First-principles data

rhombohedral RbFe$_{3}$(SeO$_{4}$)$_{2}$(OH)$_{6}$ in R$\bar{3}$m, no. 166 by r2SCAN+U -> principal component of the electric field gradient at the hydrogen site 3.85 ×10²¹ V/m², η$_{Q}$(H) 0.07, magnitude of e²qQ/h at the H site 0.266 MHz, max. NQR freq. (H) 0.204 MHz, principal component of the electric field gradient at the selenium site -4.03 ×10²¹ V/m², η$_{Q}$(Se) 0.01
monoclinic Cu$_{2}$SiS$_{3}$ in Cc, no. 9 by HSE06 hybrid DFT -> computed direct band gap 2.46 eV, computed E$_{g}$ (with SOC) 2.46 eV [experiment: band gap = 2.56 eV (powder)]
orthorhombic La$_{2}$Rh$_{2}$Cu in Immm, no. 71 by r2SCAN meta-GGA -> ⟨ε$_{2}$^inter⟩ (800–2500 nm) 28
rhombohedral C$_{15}$H$_{21}$Br$_{3}$ in R3, no. 146 by r2SCAN+rVV10 -> m$_{n}$* parallel to the (001) plane 7.6 mₑ, effective electron mass in the c direction 2.0 mₑ